At the r²SCAN level, TiAl(100) (space group P4/nmm, no. 129) (slab thickness = 9.8 Å) shows a γ_surf of 1.80 J m-2.
According to r²SCAN, Hf4NbC3N2 (space group Imm2, no. 44) has a formation enthalpy of -1.46 eV atom⁻¹.
As measured, NiTe2 (P-3m1) has a work function of 4.5 eV (single crystal, (0001) face, 300 K, low-energy cutoff in two-photon photoemission). According to PBE, 1T-NiTe2(10-10) (slab thickness = 10.0 Å) has an E_vac − EF of 4.72 eV.
At the r²SCAN level, neutral Na(Tl) in NaTlO2 (space group R-3m, no. 166) (calculated in a cell of 28 atoms) shows a computed largest Eg near the Fermi energy of 1.412 eV and a computed HOMO-LUMO energy gap ΔEHL of 0.000 eV.